compound  space group  functional  calculated band gap [eV]  experiment
Rb2(NH2)Cl  P21/m, no. 11  r²SCAN+rVV10  3.0  -
cubic RbMnF3  -  r²SCAN+U  4.5  -
PbCrO4  P21/c  r²SCAN+rVV10  2.0  band gap 2.3 eV (monazite, monoclinic P21/n, optical absorption)
magnesite (MgCO3)  R-3c  hybrid DFT (HSE06)  7.2  -